Simulation summary

Formula, Space group, Case, Theory, Remark, Result, observed
Ag1 Pd4 Pr1, "F4̄3m, #216", -, r²SCAN, -, "ρph(300 K) along the best-conducting direction (r2SCAN, SOC-corrected where applicable) 26.18 μΩ·cm", -
Y2SiTe, I41/amd, "temperature: 300, grain: 20", Boltzmann equation in r²SCAN+rVV10, "without scattering by electrons; metallic, and in good metals electrons carry most of the heat; the lattice part leaves out scattering by electrons, so may be too high", "average κL at 300 K (BTE, r2SCAN) 13.29 W/mK; smallest eigenvalue of the κL tensor at 300 K (r2SCAN-BTE) 10.34 W/mK; ratio of largest to smallest principal lattice thermal conductivity at 300 K from the phonon Boltzmann equation at the r²SCAN level 1.43; average lattice thermal conductivity at 300 K for a grain size of 20 nm (r2SCAN+rVV10) 4.54 W/mK", -
NiBe2, I4/mmm, -, r²SCAN, -, formation energy -0.3 eV per atom, -
Ag1 As1 In2 S2, "Cm, #8", -, DD-r²SCANH with spin-orbit coupling, -, computed energy gap 1.0 eV, -
Cu2SnSe2S, Cmc21, -, HSE06, -, volume 22 Å³ per atom, -
Ba1 Mg1 O8 Si2 Sr2, "P3̄m1, #164", -, HSE06, -, net magnetization 0.0 Bohr magnetons per atom, -
Cs1 Mn1 Se3 Sm1, "Cmcm, #63", -, r²SCAN+rVV10, -, mass per unit volume 5.13 g/cc; energy above the lowest-energy combination of other phases -2 meV per atom, -
Ru1 Sc1 Si1, "Pnma, #62", -, PBEsol, -, mass per unit volume 6.15 g/cc; energy above the lowest-energy combination of other phases 38 meV per atom; DOS at the Fermi level 0.84 per eV per atom, -
O9 Pb3 Ti2 Zr1, "Pmm2, #25", -, r²SCAN, -, shear modulus of elasticity 44 GPa; Young's modulus E 113 GPa, -
MgHf3N4, Pm-3m, -, r²SCAN, -, reflectance difference between polarizations at 633 nm 0 points; average interband ε2 from 800 to 2500 nm 0.4; average 700–1350 nm optical absorption per particle volume for a small spherical nanoparticle in water 4.8 μm² per μm³; average 400–700 nm optical absorption per particle volume for a small spherical nanoparticle in water 48.4 μm² per μm³, -
Rb4In2S5, P-1, -, r²SCAN+rVV10, -, net magnetization 0.0 Bohr magnetons per atom, -
C1 N7 Ta8, "Fm3̄m, #225", -, r²SCAN, -, incompressibility 343 GPa, -
Ba2 Bi4 In3, "Cmce, #64", -, r²SCAN+rVV10, -, volume 33 Å³ per atom, -
Zr4InN, P2/m, -, r²SCAN, -, net magnetization 0.0 Bohr magnetons per atom, -
Mg1 Ni4 O8, "R3̄m, #166", "temperature: 300, mass of: Mg, mass: 184.0", "Boltzmann equation in r²SCAN+U, with Mg's mass set to 184", -, "average phonon linewidth-to-frequency ratio at 300 K from the r2SCAN+U Boltzmann transport equation with the mass of one element modified 0.75 %; interband tunnelling share of the lattice thermal conductivity at 300 K (Boltzmann equation, r²SCAN+U, modified mass for one element) 1.88 %; 4ph share of the total scattering rate of heat-carrying phonons at 300 K (r2SCAN+U phonon BTE, mass substitution on one element) 4.5 %; κ-weighted median phonon MFP at 300 K with mass substitution on one element (Boltzmann transport, r2SCAN with Hubbard U) 40.3 nm", -
BaN, C2/m, -, rev-vdW-DF2, -, formation energy -0.6 eV per atom, -
NaCo₂(SeO₄)₂(OH)·H₂O, "Cm, #8", -, r²SCAN+rVV10, -, net magnetization 0.0 Bohr magnetons per atom, -
KVO₂(SeO₄)·H₂O (010) surface, "P2₁/c, #14", -, r²SCAN, -, E_surf 0.3 J/m^2, -
MgSc₂S₄ thiospinel, -, -, r²SCAN, -, volume 22 Å³ per atom, volume 21.43 Å³/atom (diffraction)
Fe1 Nd3 O6 (021) surface, "Cmc2₁, #36", -, r²SCAN+U, -, E_surf 1.3 J/m^2, -
Cs2 Ge1 Hg1 Te4, "I4̄2m, #121", -, "r²SCAN+rVV10 with the gap of HSE06, with independent particles", -, film extinction coefficient at 365 nm 1.00; film RI at 365 nm 2.65, -
Ag5 Cd5 Sr2 (011) surface, "Pmmm, #47", -, r²SCAN, -, E_surf 0.7 J/m^2, -
Pt2 Rh5 (001) surface, "I4/mmm, #139", -, r²SCAN, -, E_surf 1.8 J/m^2, -
Nb2 Ru1 Ta3, "Imma, #74", -, r²SCAN, -, mass per unit volume 13.42 g/cc; energy above the lowest-energy combination of other phases 14 meV per atom; cohesive energy 7.38 eV per atom; DOS at the Fermi level 0.77 per eV per atom, -